Simulation summary

| Formula | Space group | System | Functional | Remark | Result | experimental value |
|---|---|---|---|---|---|---|
| Sc₂In₃AlN₆ | Pmm2, #25 | at 2 GPa | DFT-PBEsol | - | electron effective mass 0.15 mₑ | - |
| In₂YAlN₄ | Ama2, #40 | - | DFT-r2SCAN | doubtful | hole effective mass (harmonic mean over directions) 3.896 mₑ | - |
| IrPt | Cmmm, #65 | - | MACE-MPA-0 (machine-learned potential) | - | formation energy 0.22 eV/atom | - |
| Ga₂TeSe | P6̄m2, #187 | -2.4% uniaxial strain along [11-20], other dimensions held | PBE+D3(BJ) | - | calculated lowest direct band-gap energy E_dir 0.396 eV | GaTe0.5Se0.5 (alloy, monoclinic, C2/m): band gap 1.8 eV (nanostructure, photoluminescence) |
| chalcopyrite ZnGeAs₂ | - | - | HSE06@PBE | - | calculated lowest direct band-gap energy E_dir 0.918 eV | band gap 1.15 eV (chalcopyrite, at Γ) |
| TaC | P6̄m2, #187 | on the lattice of TaN | DFT-PBEsol | - | lowest zone-center optical phonon frequency (negative if imaginary) 536.5 cm⁻¹ | - |
| Mg2CdZnSe4 | P3m1 | - | DFT-PBEsol | - | elastic tensor component C13 36.52 GPa; elastic tensor component C33 86.88 GPa; elastic tensor component C44 13.96 GPa; Poisson's ratio (Hill) 0.357; longitudinal wave speed cL in a polycrystal 4.109 km s⁻¹; transverse sound velocity vt of the polycrystalline aggregate 1.940 km s⁻¹ | - |
| wurtzite AlSb | P6₃mc, #186 | +3% shear strain between [1-100] and [0001] | DFT-PBEsol | doubtful | low-frequency dielectric constant 13.1 | unstrained AlSb (F-43m): static permittivity 12.04 |
| ZrNi4Zn | F-43m | +1.6% biaxial strain in the (110) plane | vdW-DF-cx | - | density of states within about 0.2 eV of the Fermi energy 0.636 states/eV per atom; E_strained − E_unstrained 6.848 meV/atom; average in-plane stress (tensile positive) 5.241 GPa | - |
| B2NP | R3m | - | PET-OMAD-S (machine-learned potential) | - | Voigt–Reuss–Hill shear modulus 174.6 GPa; E_Hill 414.4 GPa; elastic tensor component C11 406.4 GPa; elastic tensor component C12 91.65 GPa; elastic tensor component C13 102.9 GPa; elastic tensor component C33 611.0 GPa | - |
| SrAl6HfO12 | C2 | - | SevenNet-l3i5+D3(BJ) (machine-learned potential) | - | volume per atom 11.9 Å3/atom | - |
| SnGe | F4̄3m, #216 | +1% uniaxial strain along [111] | CHGNet 0.3.0 (machine-learned potential) | - | volume per atom 30.3 Å3/atom | - |
| Heusler Ni₂MnSn | Fm3̄m, #225 | - | DFT (LDA) | - | volume per atom 12.8 Å3/atom | volume 13.91 Å³/atom (diffraction) |
| Hf₄GaAlC₂ | P6̄m2, #187 | - | SevenNet-0 (machine-learned potential) | - | formation energy -0.75 eV/atom | - |
| In₃GaN₄ | Cc, #9 | - | DFT-r2SCAN | - | D_calc 6.733 g/cm³; mean NN distance 2.052 Å; unit cell dimension a 6.917 Å; length of lattice vector b 12.01 Å; unit-cell parameter c 6.560 Å; conventional unit cell angle β 121.6 deg | - |
| MnGaGe | P4/nmm | +0.5% biaxial strain in the (100) plane | DFT (LDA) | - | density of states within about 0.2 eV of the Fermi energy 0.466 states/eV per atom; spin polarization near the Fermi level 29.25 %; maximum local spin moment 2.500 μ_B | unstrained MnGaGe (Cu2Sb type, P4/nmm): ordered moment 1.66 μB (for Mn, M(I) site) |
| PtCo₃SiS₂ | R3̄m, #166 | at 5 GPa | DFT-PBEsol | - | net magnetization 0.31 Bohr magnetons per atom | - |
| MnFeCo₂ | P4mm, #99 | +1% uniaxial strain along [100], other dimensions held | DFT-PBEsol | doubtful | mean NN distance 2.427 Å; minimum first-shell distance around Co 2.427 Å; longest Co bond length in the first coordination shell 2.472 Å | - |
| LaHfTaO6 | P312 | - | DFT-r2SCAN | doubtful: it includes the strain energy of another functional's geometry | formation energy -3.64 eV/atom | - |
| rock-salt AgF | Fm-3m | - | DFT (LDA) | - | average band velocity magnitude at EF 2.237 10⁵ m/s | - |
| Ag₂Cu₃AuSn₂ | Pm, #6 | -1% biaxial strain in the (001) plane | DFT-PBE | - | density of states within about 0.2 eV of the Fermi energy 0.281 states/eV per atom; E_strained − E_unstrained 1.347 meV/atom; average in-plane stress (tensile positive) -1.142 GPa | - |
| Ag3MnFe2O6 | P-3m1 | - | DFT-r2SCAN | - | maximum local spin moment 4.150 μ_B | - |
| GaS | R3̄m, #166 | - | HSEsol | - | calculated lowest direct band-gap energy E_dir 2.371 eV | GaS (3-layer polytype, R-3m): band gap 2.55 eV (film, room-temperature photoluminescence) |
| Ge5Si | Imm2 | -3% uniaxial strain along [100] | DFT-PBEsol | - | E_strained − E_unstrained 8.775 meV/atom; uniaxial stress (tension positive) -4.184 GPa | - |
| FeCoB | Amm2, #38 | +3% uniaxial strain along [100] | LAK | doubtful | E_strained − E_unstrained 7.517 meV/atom; uniaxial stress (tension positive) 8.652 GPa | - |
| Zr₂CN | P4/mmm, #123 | - | DFT (LDA) | doubtful: it includes the strain energy of another functional's geometry | total-energy difference E − E(ordered R3̄m) -4.419 meV/atom | - |
| Fe₅Pt₃Ni₂ | P4/mmm, #123 | - | DFT-PBEsol | - | net magnetization 1.60 Bohr magnetons per atom | - |
| TiO₂ | P3₂21, #154 | - | DFT-r2SCAN | - | electron effective mass 1.23 mₑ | TiO2 (anatase, I41/amd): electron mass 1 m_e (approximate) |
| ZrGeO4 | Cmmm | - | DFT-PBEsol | - | volume per atom 11.3 Å3/atom | ZrGeO4 (I41/a): volume 10.41 Å³/atom (diffraction) |
| Mg₂Hg₃Te₅ | Imm2, #44 | +0.75% shear strain between [100] and [010] | DFT-PBEsol | - | electron effective mass 0.04 mₑ | - |
| Ta2Nb2C3 | I4/mmm | - | DFT (LDA) | - | density of states within about 0.2 eV of the Fermi energy 0.393 states/eV per atom | - |
| K₂SbNbO₆ | Pm, #6 | +1.5% shear strain between [100] and [010] | DFT-r2SCAN | doubtful | hole effective mass (harmonic mean over directions) 1.266 mₑ | - |